Q: What does PBE give for tetragonal CoLa2O4 (space group I4/mmm, No. 139) (ε_biax = +1% in the (110) plane)?
A: The V/N is 13.5 Å^3/atom.
In the lab, unstrained CoLa2O4 (Cmce) shows a volume of 13.50 Å³/atom (diffraction).

Q: What does rev-vdW-DF2 give for orthorhombic GeS (space group Pnma) (-1.2% biaxial strain in the (100) plane)?
A: The V/N is 20.4 Å^3/atom.
In the lab, unstrained GeS (Pnma) shows a volume of 20.54 Å³/atom (diffraction).